With DFT-PBE, we obtain for hexagonal MgLaGa (space group P-62m, #189) a volume per atom of 25.7 A^3/atom. Measurements on MgLaGa (P-62m) find a volume of 25.56 Å³/atom (diffraction).
With DFT (r2SCAN), we obtain for triclinic AlInGa6N8 (space group P1, #1) a volume per atom of 11.8 A^3/atom.
Calculations on tetragonal NbAl2Ga (space group I-4m2, #119) with MACE-MPA-0 (machine-learned potential) yield a volume per atom of 15.5 A^3/atom.
With MACE-MPA-0 (machine-learned potential), we obtain for MoP4 (space group C2/c) a volume per atom of 16.0 A^3/atom.
With DFT-PBEsol, we obtain for rhombohedral ZrWTi2C4 (space group R-3m, #166) a volume per atom of 10.6 A^3/atom.
Calculations on orthorhombic BaH2 (space group Pnma, #62) with DFT-PBEsol yield a volume per atom of 17.5 A^3/atom. In the lab, BaH2 (Pnma) shows a volume of 18.54 Å³/atom (diffraction).
Calculations on rhombohedral GaAl3O6 (space group R3, #146) with SevenNet-l3i5 (machine-learned potential) yield a volume per atom of 9.1 A^3/atom.
With DFT-PBEsol, we obtain for orthorhombic NbPt2 (space group Immm, #71) a volume per atom of 15.5 A^3/atom. In experiments on it, the volume is 15.60 Å³/atom (diffraction).
With DFT-PBEsol, we obtain for NaLiZrMoO6 (space group R3) a volume per atom of 11.4 A^3/atom.
With rev-vdW-DF2, we obtain for AuTlI4 (space group P21/c) a volume per atom of 40.3 A^3/atom.
Calculations on orthorhombic GaAl (space group Cmmm, #65) with DFT-PBEsol yield a volume per atom of 16.9 A^3/atom.
With DFT (r2SCAN), we obtain for trigonal Al6AsP2Sb3 (space group P31m, #157) a volume per atom of 25.2 A^3/atom.
Calculations on rutile VO2 with SevenNet-l3i5 (machine-learned potential) (remark: doubtful: it relaxed to a cell whose proportions differ from the given one's by over 8%) yield a volume per atom of 10.3 A^3/atom. As measured, VO2 (P42/mnm) has a volume of 9.77 Å³/atom (diffraction).
Calculations on monoclinic ZrTiCl8 (space group P2, #3) with DFT (LDA) yield a volume per atom of 23.3 A^3/atom.
With DFT-PBEsol, we obtain for sanmartinite (ZnWO4) a volume per atom of 11.0 A^3/atom. In experiments on it, the volume is 11.03 Å³/atom (diffraction).
Calculations on monoclinic AuAlC2N4 (space group C2/m, #12) with DFT-PBE yield a volume per atom of 12.3 A^3/atom.